First-principles data

Within GGA-PBEsol, a (001) slab of monoclinic BiAlCo2 [P2_1, monoclinic] (film thickness 15.0 Å) is found to have a D(E) averaged from about 0.2 eV below to about 0.2 eV above E_F of 1.491 states/eV per atom. Within GGA-PBEsol, monoclinic GaAl2InPAs3 [Pm, monoclinic] is found to have an average volume per atom of 23.4 Å^3/atom. Hf4TeS3O20 [Pm] was studied in SevenNet-l3i5 (machine-learned potential), where its average volume per atom equals 16.5 Å^3/atom. Within rev-vdW-DF2, an As_Se center (site 2 of 4) in trigonal Mo3TaS4Se4 [P3m1, trigonal] (8.33% As doping) is found to have an a of 3.269 Å, a lattice parameter c of 25.15 Å, a ⟨d⟩ from the doped site to its 3 NNs of 2.552 Å and an atomic volume change ΔΩ/Ω_0 of -0.534 %. Within HSE06@PBE, GaTe [R3m] (remark: doubtful: the step to a band edge, which was taken from another method's bands, may not hold here) is found to have a calculated energy band gap of 0.57 eV. When GaTe (C2/m) is measured, the band gap is 1.66 eV (298 K). Within HSE06@PBE, rhombohedral GaInS3 [R3c, rhombohedral] is found to have a calculated energy band gap of 1.15 eV. In the lab, GaInS3 (P61) shows a band gap of 2.73 eV (imaging spectroscopic ellipsometry). A Pt_Ge⁰ center in tetragonal Pt2GeSi [P4mm, tetragonal] (32-site supercell) was studied in RPBE, where its D(E) averaged from about 0.4 eV below to about 0.4 eV above E_F equals 0.217 states/eV per atom. Within vdW-DF-cx, a (100) slab of tetragonal zirconium dioxide (film thickness 5.4 Å) is found to have an IP of 4.83 eV.